| compound | symmetry | system | measured | method | result |
|---|---|---|---|---|---|
| AlCo₂YC(100) slab | Cmcm, orthorhombic | 7.6 Å thin film | - | HSE12s | DOS near EF (about ±0.2 eV) 0.468 states/eV per atom |
| Au₂Ba₃Ge₄(001) slab | C2/m, monoclinic | 9.0 Å thin film | - | optB88-vdW | DOS near EF (about ±0.2 eV) 0.708 states/eV per atom |
| Co₃Hf₂Ge(101̄0) slab | P6₃/mmc, hexagonal | 4.3 Å thin film | - | DFT (r2SCAN) | DOS near EF (about ±0.2 eV) 1.086 states/eV per atom |
| Sr2PdCuAs4 | - | (110) film, about 8 Å thick (on the ordered crystal's own axes), with Ni for the outermost Pd | - | hybrid DFT (HSE06) | DOS near EF (about ±0.2 eV) 0.317 states/eV per atom |
| WVNb₂(110) slab | Fm3̄m, cubic | 9.0 Å thin film | - | hybrid DFT (HSE06) | DOS near EF (about ±0.2 eV) 0.822 states/eV per atom |
| Sn₂In₃RhLa₃ | P6̄2m, hexagonal | - | - | DFT-PBEsol | DOS near EF (about ±0.2 eV) 0.407 states/eV per atom; Hill-averaged shear modulus GH 43.43 GPa; Hill Young's modulus EH 107.9 GPa; elastic constant C11 114.1 GPa; elastic constant C12 41.20 GPa; elastic constant C13 48.90 GPa |
| AlFeCrW(110) slab | F4̄3m, cubic | 6.2 Å thin film | - | DFT-PBEsol | DOS near EF (about ±0.2 eV) 0.848 states/eV per atom; near-EF spin polarization -21.46 %; maximum local spin moment 2.471 μB |
| Ga₃FeLa₃Ge₂ | P6̄2m, hexagonal | - | - | DFT (r2SCAN) | DOS near EF (about ±0.2 eV) 0.431 states/eV per atom |
| Al₂C | P6₃/mmc, hexagonal | - | - | vdW-DF-C09 | DOS near EF (about ±0.2 eV) 0.062 states/eV per atom |
| VTi₂Ge₆(001) slab | C222, orthorhombic | 13.4 Å thin film | - | DFT (r2SCAN) | DOS near EF (about ±0.2 eV) 0.637 states/eV per atom |
| Al₃Ni₂CoRu₂(112̄0) slab | R3m, rhombohedral | 10.2 Å thin film | - | r2SCAN+rVV10 | DOS near EF (about ±0.2 eV) 0.539 states/eV per atom; near-EF spin polarization -31.07 %; maximum local spin moment 2.226 μB |
| Mn₂BaGe₂ | I4/mmm, tetragonal | - | ordered moment = 3.66 μB (for Mn, 2 K, neutron powder diffraction) | hybrid DFT (HSE06) | DOS near EF (about ±0.2 eV) 0.315 states/eV per atom; near-EF spin polarization 42.89 %; maximum local spin moment 3.946 μB |
| AuV₈(110) slab | I4/mmm, tetragonal | 18.8 Å thin film | - | hybrid DFT (HSE06) | DOS near EF (about ±0.2 eV) 0.751 states/eV per atom |
| Cu₁₃Pt₂(100) slab | P1̄, triclinic | 10.6 Å thin film | - | HISS | DOS near EF (about ±0.2 eV) 0.239 states/eV per atom |
| Al₃Ag₄(010) slab | Cm, monoclinic | 4.4 Å thin film | - | HISS | DOS near EF (about ±0.2 eV) 0.407 states/eV per atom |
| In₅Ti₂Zr(100) slab | I4/mmm, tetragonal | 4.3 Å thin film | - | HSEsol | DOS near EF (about ±0.2 eV) 0.981 states/eV per atom |